Simulation summary

Calculations on CsCl-type ThBi with PET-OMat-S (machine-learned potential) yield a mean atomic volume of 30.7 A^3/atom. Calculations on TiWC [P3m1, No. 156] (at 10 GPa) with PBE yield a mean atomic volume of 12.2 A^3/atom. Calculations on TaPI [P-6m2, No. 187] (P-6m2 order with 35% unlike pairs) with PBE+D3(BJ) yield a mean atomic volume of 21.9 A^3/atom. With PBE+D3(BJ), we obtain for Sn2S3Se [P3m1] (-3% biaxial strain in the (11-20) plane) a mean atomic volume of 22.3 A^3/atom. Calculations on HfWO5 [I4mm, No. 107] (at 3 GPa) with PW91 yield a mean atomic volume of 19.2 A^3/atom. With PBEsol, we obtain for Ca2CuO3 [Immm, No. 71] a mean atomic volume of 12.3 A^3/atom. As measured, it has a volume of 12.56 Å³/atom (diffraction). Calculations on B2 NiMn with SevenNet-0 (machine-learned potential) yield a mean atomic volume of 12.4 A^3/atom. Experimentally, it has a volume of 13.23 Å³/atom (diffraction). With revTPSS, we obtain for InSb [R-3m, No. 166] (at 2 GPa) a mean atomic volume of 25.2 A^3/atom. Experiment gives InSb (F-43m) at ambient pressure a volume of 33.85 Å³/atom (diffraction). Calculations on Ba2TaSnO6 [P4/mmm] (+1.2% biaxial strain in the (001) plane) with SevenNet-l3i5 (machine-learned potential) yield a mean atomic volume of 15.0 A^3/atom. Calculations on CdZnSeO [I212121, No. 24] with PBEsol yield a mean atomic volume of 18.9 A^3/atom. With SevenNet-0 (machine-learned potential), we obtain for Ru3Co2Al5 [P2/m, No. 10] (+0.5% uniaxial strain along [100]) a mean atomic volume of 12.9 A^3/atom. Calculations on CrReO6 [P4/mmm, No. 123] with PBE yield a mean atomic volume of 12.7 A^3/atom. Calculations on PbGeSSe [Pmn21, No. 31] with rev-vdW-DF2 yield a mean atomic volume of 25.0 A^3/atom. With SevenNet-l3i5+D3(BJ) (machine-learned potential), we obtain for Al4As3Sb [Cm] a mean atomic volume of 24.6 A^3/atom. Calculations on Mg7ZnO8 [P2/m, No. 10] (+3% biaxial strain in the (010) plane) with rigid-ion Morse (force field) yield a mean atomic volume of 9.9 A^3/atom. Calculations on In2TeS [R-3m, No. 166] (at 1 GPa) with PET-OMAD-S (machine-learned potential) yield a mean atomic volume of 24.9 A^3/atom. With PBEsol, we obtain for MgSO4 [I-4, No. 82] a mean atomic volume of 17.3 A^3/atom. Experimentally, MgSO4 (Pnma) has a volume of 11.30 Å³/atom (4 K, diffraction). Calculations on SnSi7C8 [Cm] with CHGNet 0.3.0+D3(BJ) (machine-learned potential) yield a mean atomic volume of 10.8 A^3/atom. With PBEsol, we obtain for HfSiO4 [Cmc21] a mean atomic volume of 23.0 A^3/atom. In the lab, HfSiO4 (I41/amd) shows a volume of 10.73 Å³/atom (diffraction). With PBE, we obtain for Ni4SiGe3 [Pm, No. 6] a mean atomic volume of 13.4 A^3/atom. With PBE, we obtain for layered perovskite Sr2MoO4 a mean atomic volume of 14.3 A^3/atom. With SevenNet-l3i5 (machine-learned potential), we obtain for CdMnO2 [R-3m, No. 166] (+1.2% biaxial strain in the (0001) plane) a mean atomic volume of 12.7 A^3/atom. Calculations on CuAl3 [P4/mmm, No. 123] with EAM (force field) yield a mean atomic volume of 14.1 A^3/atom. Calculations on BaSc2TiO6 [R32, No. 155] (at 5 GPa) with PBE yield a mean atomic volume of 12.9 A^3/atom. Calculations on quartz (SiO2) [P3221, No. 154] with rSCAN yield a mean atomic volume of 12.6 A^3/atom. Experiment gives it a volume of 12.56 Å³/atom (diffraction). With PET-MAD-S 1.6+D3(BJ) (machine-learned potential), we obtain for Be2Zn2S3Se [P3m1] a mean atomic volume of 17.4 A^3/atom. With PBE, we obtain for WMoN2 [C2/m] (+0.5% uniaxial strain along [010]) a mean atomic volume of 10.2 A^3/atom. Calculations on Hf2MoN3 [P-3m1, No. 164] with PBE yield a mean atomic volume of 11.2 A^3/atom. With PBE, we obtain for Ge2Sb2Te5 [Cm] (+1% uniaxial strain along [001]) a mean atomic volume of 32.4 A^3/atom. With r2SCAN, we obtain for YInAlGaO6 [R3] (-0.5% biaxial strain in the (0001) plane) a mean atomic volume of 10.6 A^3/atom. Calculations on GeIn2S2Te2 [I-4m2, No. 119] with PET-OMat-S (machine-learned potential) yield a mean atomic volume of 26.6 A^3/atom. Calculations on In3GaSe2S2 [R3m] with rev-vdW-DF2 yield a mean atomic volume of 26.9 A^3/atom.